1. CaSnPb2 in P4/mmm: GGA-PBEsol mean density of states in a window of roughly ±0.4 eV centred on EF 0.430 states/eV per atom
2. TiHfN2 in P-3m1, C-for-N substitution, x_C = 5.56%: optB88-vdW mean density of states in a window of roughly ±0.4 eV centred on EF 0.381 states/eV per atom
3. CdAgLi2(110) in F-43m, 9.1 Å thin film: GGA-PBEsol work function 3.83 eV
4. ThBaBr6 in Pmma, Sc-for-Th substitution, 1 in every 4 substituted: r2SCAN+D3(BJ) total spin magnetic moment of the cell 0.998 μB, largest on-site spin moment 0.137 μB
5. AlCuNi(010) in Imm2, 5.0 Å thin film: GGA-PBE mean density of states in a window of roughly ±0.2 eV centred on EF 0.495 states/eV per atom
6. Ta2HfC3 in P-3m1, neutral missing C atom (next to 6 Ta), vs. pure elements, 24 atoms/cell: MACE-MPA-0 (machine-learned potential) formation energy E_f 0.82 eV
7. vacancy-ordered double perovskite cesium hexaiodostannate(IV), (111) surface, 7.0 Å thin film: GGA-PBE CBM depth below vacuum 5.06 eV
8. FeZr6Te2 in P-62m: LAK formation energy from the elements -0.39 eV per atom
9. Li in Fm-3m, (001) surface, 12.9 Å film: LDA surface energy γ 0.62 J m⁻²
10. RuCoGa2 in P4/mmm, (110) surface, 6.2 Å film: LDA work function 5.11 eV
11. Al2InSb3(100) in I-4m2, 11.1 Å thin film: r2SCAN+D4 (remark: doubtful: it includes the strain energy of another functional's geometry) surface energy γ 0.65 J m⁻²
12. SrGa2 (strontium digallide) in P6/mmm: SCAN mean density of states in a window of roughly ±0.4 eV centred on EF 0.416 states/eV per atom
13. ZnHgCdMgS4 in P3: GGA-PBEsol formation energy from the elements -0.73 eV per atom
14. NbTaNa2O6 in C2: MACE-MPA-0 (machine-learned potential) volume per atom 14.1 Å³/atom
15. Bi3SbSe2Te4(010) in Cm, 8.6 Å thin film: GGA-PBE (remark: doubtful: it includes the strain energy of another functional's geometry) surface energy γ 0.43 J m⁻²
16. rock-salt MnO in Fm-3m, (001) surface, 6.5 Å film: rigid-ion Morse (force field) (remark: not the ground state) surface energy γ 0.96 J m⁻²
17. La2Sb in I4/mmm: GGA-PBE volume per atom 32.9 Å³/atom [experimental value: volume 32.32 Å³/atom (diffraction)]
18. Ge4Se3S in R3m: LDA electron effective mass m* 0.43 m_0
19. NaCl-type potassium iodide(001), 7.0 Å thin film: HSE06@PBE computed energy gap 4.98 eV [experimental value: bulk KI (rocksalt, Fm-3m): band gap 6.0 eV]
20. TaP (tantalum monophosphide) in P-6m2: SCAN (remark: doubtful: it includes the strain energy of another functional's geometry) formation energy from the elements -0.96 eV per atom
21. MoWS4, neutral S vacancy (next to 1 Mo and 2 W) in a sheet, 36-atom cell: GGA-PBE CBM depth below vacuum 4.55 eV
22. ferruccite (sodium fluoborate) in Cmcm, (001) surface, 6.9 Å thin film: r²SCAN valence band maximum below the vacuum level 9.77 eV
23. Ga5InAs6 in P3m1: GGA-PBEsol volume per atom 23.6 Å³/atom
24. RuTe2 in Pa-3, Bi substituting for Ru, 1 in 8: GGA-PBEsol ΔE_sub 2.73 eV